Computed values

PBEsol gives SbGaN2 (P-3m1) a C33 of 16.33 GPa, a C44 of 0.74 GPa and a ν_VRH of 0.314.

rev-vdW-DF2 gives BeSe (P-3m1, no. 164) a hole eff. mass (directional harmonic avg.) of 0.471 m_0.

r2SCAN predicts that Al2Ga3In2P7 (R3m, no. 160) (-0.75% uniaxial strain parallel to [1-100]) has a c-axis length of 67.99 angstrom, a ρ of 3.873 g/cm^3, an average nearest-neighbor distance of 2.381 angstrom, a distance from gallium to the closest atom in its first coordination shell of 2.349 angstrom, a maximum first-shell bond length around gallium of 2.400 angstrom and an avg. transverse strain ε_T of 0.181 %.

PBEsol+DMFT gives L21 AlCo2Nb a highest long-lived on-site d-electron moment in the paramagnetic (PM) phase of 0.546 μB, a largest equal-time local magnetic moment of any d shell of 1.706 μB and a mass enhancement factor of 2.011.

HSE06 gives MnI3 (P6_3/mcm, no. 193) (spin-parallel state) a net magnetization of 1.00 μB/atom.

PET-OMat-S (machine-learned potential) predicts that In2Hf2C (R-3m, no. 166) (under biaxial strain of -1.5% in the (0001) plane) has a ΔE vs. the undeformed cell of 6.609 meV atom⁻¹ and a mean in-plane stress (negative in compression) of -3.685 GPa.

PBEsol gives Zn7Hf6 (R-3m, no. 166) a V/N of 16.8 Å3/atom.

r²SCAN+rVV10 predicts that C6H8Cl2N2Pd (P2/c, no. 13) has a formation energy from the elements of -0.26 eV atom⁻¹.

r2SCAN predicts that Ag2SiTe3 (Cm, no. 8) (+4.5% [100]/[010] shear strain) has an electronic density of states near the Fermi level (within about 0.4 eV) of 0.361 states/eV per atom, a ΔE vs. the undeformed cell of 0.910 meV atom⁻¹ and a τ of 0.217 GPa.

PBEsol predicts that tetragonal Mo2N has a formation energy from the elements of -0.42 eV atom⁻¹. Experimentally, it has a formation enthalpy of -81.9 kJ/mol, or -0.283 eV per atom (at 298 K, by combustion calorimetry).

HSE06 gives Ni3Co3Ru2Ta2Ti2 (P1, no. 1) (remark: doubtful: it includes the strain energy of another functional's geometry) a formation energy from the elements of -0.01 eV atom⁻¹.

MS-PBEl predicts that NiOsF6 (R-3, no. 148) has a formation energy from the elements of -1.54 eV atom⁻¹.